Simulation summary

PBEsol predicts that Zr2HfGeO8 (space group I-4) has a theoretical band gap of 4.21 eV. HISS+SOC gives In2Sc2LaN5 (space group Imm2, No. 44) (on the lattice of YSc2In2N5) a theoretical band gap of 2.24 eV. r²SCAN gives In3Ga2P2As3 (space group C2) a theoretical band gap of 0.77 eV. r2SCAN+SOC gives MoNb5 (space group Cmmm, No. 65) (-3.6% uniaxial strain along [010], other dimensions held) a theoretical band gap of 0.00 eV. HSE06 gives CdPb2S3 (space group Immm, No. 71) a theoretical band gap of 1.16 eV. PBEsol predicts that ceria (CeO2) (space group Fm-3m) (-1.6% biaxial strain in the (001) plane) has a theoretical band gap of 1.99 eV. Experimentally, unstrained CeO2 (cubic, Fm-3m) has a band gap of 3.2 eV. PBEsol gives Ag2Y2TeSe3 (space group Cm, No. 8) a theoretical band gap of 0.73 eV. LDA gives Be4CsP3 (space group P4/mmm, No. 123) (+2% uniaxial strain along [100]) a theoretical band gap of 0.69 eV. OFR2 predicts that InCuSi2O6 (space group R32, No. 155) has a theoretical band gap of 0.00 eV. MS2 gives Al5Mo3 (space group Cmmm, No. 65) (on the lattice of Ta3Al5) a theoretical band gap of 0.00 eV. HSE06 predicts that Ba3AsCl3 (space group Pm-3m) has a theoretical band gap of 1.67 eV. HSE06 gives LaAcK2O4 (space group P2/m, No. 10) a theoretical band gap of 4.84 eV. r²SCAN gives NaBiTi2O6 (space group R3) (on the lattice of NaBiHf2O6) a theoretical band gap of 3.02 eV. In experiments on unstrained NaBiTi2O6 (alloy, R3c), the band gap is 3.26 eV (diffuse reflectance). r2SCAN0 predicts that Ca4As2BrI (space group R-3m) has a theoretical band gap of 3.12 eV. HSE06 predicts that MgAs4O8 (space group P-1, No. 2) (remark: doubtful: it relaxed to a cell whose proportions differ from the given one's by over 8%) has a theoretical band gap of 2.68 eV. HISS+SOC gives IrLaGe (space group P-6m2, No. 187) a theoretical band gap of 0.00 eV. In experiments on IrLaGe (tI12 (LaPtSi), I41md), the band gap is 0 eV (a metal, no gap). r2SCAN+SOC gives Ca2Sn3Al (space group Cm) (on the lattice of Ca2Ga3Al) a theoretical band gap of 0.00 eV. rSCAN gives Sr2PtZn (space group P4/mmm) a theoretical band gap of 0.00 eV. HSE06 gives NbInO4 (space group P2/c, No. 13) a theoretical band gap of 4.81 eV. WC gives Pb3Si2C3 (space group Fmm2) a theoretical band gap of 0.00 eV. MS-PBEl predicts that rock-salt TaC (space group Fm-3m, No. 225) has a theoretical band gap of 0.00 eV. r2SCAN0 gives SnIn2Al2O8 (space group C2/m, No. 12) a theoretical band gap of 5.28 eV. DD-r2SCANH gives ScAg2NaCl6 (space group R-3, No. 148) (-2% uniaxial strain along [1-100]) a theoretical band gap of 5.96 eV. WC predicts that KNa2P (space group Pmmn) has a theoretical band gap of 0.30 eV.